Simulation summary

Calculations on In$_3$BSbAs$_3$ (space group Amm2) with HSE06 yield a calculated band gap of 0.36 eV.
Calculations on Ba$_2$Zn$_3$ (space group R$\bar{3}$m) (at the lattice parameters of Ba$_2$Au$_3$) with HSE06 yield a calculated band gap of 0.00 eV.
Calculations on Ag2AlBS4 (space group I-4) with HSE06 yield a calculated band gap of 3.23 eV.
With HSE06, we obtain for Zr$_2$TiTe$_6$ (space group R$\bar{3}$) a calculated band gap of 0.00 eV.
With HISS, we obtain for Co2P2O7 (space group C2/m) a calculated band gap of 5.94 eV.
With HISS, we obtain for Pb$_3$Hg$_2$SSe$_4$ (space group R3m) (at the lattice parameters of Cd$_3$Hg$_2$SSe$_4$) a calculated band gap of 0.52 eV.
With r2SCAN+rVV10, we obtain for VN2S6 (space group R3) (+0.75% biaxial strain in the (0001) plane) a calculated band gap of 0.00 eV.
With PBEsol0, we obtain for BaCuAgSnS$_3$Se (space group P1) a calculated band gap of 2.44 eV.
Experimentally, unstrained V2O5 (orthorhombic alpha-V2O5, Pmmn) has an optical gap of 2.47 eV (powder, UV-Vis absorption). Calculations on alpha-V$_2$O$_5$ (+4.5% strain applied along the [010] axis) with evGW0@r2SCAN yield a calculated band gap of 3.92 eV.
With PBEsol+SOC, we obtain for Hf2VTiN4 (space group Pmm2) a calculated band gap of 0.00 eV.
With r2SCAN+SOC, we obtain for Mg$_2$ScAu (space group P4mm) a calculated band gap of 0.00 eV.
With HSE06, we obtain for WAlO4 (space group Cmmm) (+2% biaxial strain in the (001) plane, other dimensions held) a calculated band gap of 0.00 eV.